formula & space group & system & theory & remark & result & observed \\
\hline
Si5C3SnGe & Cm & - & optB88-vdW & - & theoretical band gap 0.00 eV & - \\
ordered ScSi0.5Ge0.5 & Pm & - & LDA & - & theoretical band gap 0.00 eV & - \\
Nb2CrMn & Fm-3m & +1% uniaxial strain along [001] & r²SCAN & - & volume 14.5 Å³/atom & - \\
LaAuNiZn & R3m & - & PET-OMat-S (machine-learned potential) & without LO-TO splitting & highest zone-center phonon 189 cm-1 & - \\
TaMo2Pt & Ama2 & - & PET-MAD-S 1.6 (machine-learned potential) & - & bulk modulus 207 GPa & - \\
Heusler TiCo2Al & - & +2% uniaxial strain along [110], other dimensions held & r²SCAN & - & density of states within about 0.2 eV of the Fermi level 0.298 states/eV per atom; mean Fermi velocity 4.501 10⁵ m/s; spin polarisation near the Fermi level 97.72 %; largest spin moment on one atom 0.842 μB; energy relative to the unstrained cell 5.291 meV/atom; uniaxial stress, positive in tension 6.721 GPa & unstrained TiCo2Al (Fm-3m): ordered moment = 0.35 μB (for Co) \\
delafossite silver aluminate & R-3m & +0.8% biaxial strain in the (10-10) plane & HSE06 & - & theoretical band gap 2.74 eV & unstrained AgAlO2 (R-3m): optical gap = 3.6 eV (powder, diffuse reflectance) \\
BaCa2Sb2 & P-3m1 & - & PET-OMAD-S (machine-learned potential) & - & volume 37.6 Å³/atom & - \\
K4CaSnSe2Te2 & Pm & - & PBEsol+D3(BJ) & doubtful: it includes the strain energy of another functional's geometry & formation energy -0.96 eV/atom & - \\
Sc3Au2Zn3 & P-62m & - & HSE12s & - & density of states within about 0.2 eV of the Fermi level 0.647 states/eV per atom & - \\
AgCuCdSnSeS3 & P1 & -3% biaxial strain in the (010) plane & PET-MAD-S 1.6 (machine-learned potential) & - & energy relative to the unstrained cell 8.894 meV/atom; mean in-plane stress, positive in tension -1.960 GPa & - \\
Sc2TiB6 & P6/mmm & - & PET-OMAD-S (machine-learned potential) & - & bulk modulus 201 GPa & - \\
CdHgBe2Te4 & P3m1 & - & r²SCAN & - & formation energy -0.32 eV/atom & - \\
Hf3Ti6CN2 & C2/m & - & r²SCAN & - & mean distance from Hf to its 2 nearest neighbours 2.305 Å & - \\
Pb5HgTe6 & C2/m & - & r²SCAN & - & density 8.186 g/cm³; mean distance to the nearest neighbour 3.181 Å; lattice constant a 7.920 Å; lattice constant b 13.70 Å; lattice constant c 7.946 Å; β of the conventional cell 109.6 ° & - \\
NbNiCuIn & F-43m & - & PBEsol & - & theoretical band gap 0.00 eV & - \\